Within r²SCAN+U, CaV3O6 (P21/c) is found to have a largest atomic magnetic moment of 1.52 Bohr magnetons, a spontaneous magnetization of 0.54 T and an energy gain of the FM state over the most stable alternative spin configuration of 4 meV per magnetic atom. Within DFT (r2SCAN), Sr6ScAl(BO3)6 (R-3) is found to have a density ρ of 4.19 g/cm³, a decomposition energy ΔEd (compound minus competing phases) of -17 meV atom⁻¹ and an E_coh per atom of 6.48 eV per atom. Within isotropic Eliashberg theory in r²SCAN, La4Ni3Sn4 (R3, no. 146) is found to have a superconducting critical temperature Tc (isotropic Migdal–Eliashberg, r2SCAN) of 3.8 K. AgZn2AlS4 (I-42m) was studied in G0W0@HSE06, where its min. Eg^dir (G0W0, HSE06 start) equals 3.66 eV and its Eg^dir − Eg (HSE06+G0W0) equals 0.00 eV. Within DFT (r2SCAN), the (013) surface of Mo2CoB2 (Immm, no. 71) (without spin polarization) is found to have a vacuum work function of 4.68 eV. Within hybrid DFT (HSE06), RbNaZn3O4 (Cm, no. 8) is found to have a theoretical smallest direct band-gap energy Eg,dir of 2.93 eV. Within the RPA on a reaction (on r²SCAN's orbitals), CsCl-type MnRh is found to have an energy required to release solid manganese within the random phase approximation of 0.71 eV per Mn atom. The (0001) surface of ScMgIn (P6_3/mmc, no. 194) was studied in DFT (r2SCAN), where its vacuum work function equals 3.67 eV. Within a test of r²SCAN+U's magnetic order (no splitting calculated), Cu5FeO8 (F-43m, no. 216) (remark: not an altermagnet) is found to have a mean AM spin splitting at the HSE06 level of 0.000 eV. Within DFT (r2SCAN), Zr2V2C3 (R-3m, no. 166) is found to have a density ρ of 6.20 g/cm³, a decomposition energy ΔEd (compound minus competing phases) of 155 meV atom⁻¹, an E_coh per atom of 6.89 eV per atom and a DOS(EF) of 0.38 per eV per atom. LN-type ZnSnO3 was studied in derived from r²SCAN and from AFQMC on cohesion (with the RPA's size correction), where its cohesive energy density from auxiliary-field quantum Monte Carlo equals 0.393 eV/Å³. Within derived from DFT (r²SCAN), YSc2N3 (P-3m1, no. 164) is found to have an Eg (r2SCAN starting point of G0W0) of 0.34 eV. Within DD-RSH-CAM with spin-orbit coupling, SiBr2Cl2 (P2_1/c, no. 14) is found to have a theoretical bandgap energy of 7.74 eV. scheelite-type BaMoO4 (I4_1/a, no. 88) was studied in PBE0, where its mean atomic volume equals 16.8 Å³/atom. As measured, it has a volume of 16.67 Å³/atom (298 K, diffraction). Within DFT (r2SCAN), the (211) surface of A-site-ordered perovskite AgCu3V4O12 is found to have a surface energy of 0.78 J m-2. monoclinic CaC2-III was studied in diffusion Monte Carlo on cohesion (with LDA's fixed nodes), where its diffusion Monte Carlo cohesive energy equals 5.92 eV per atom.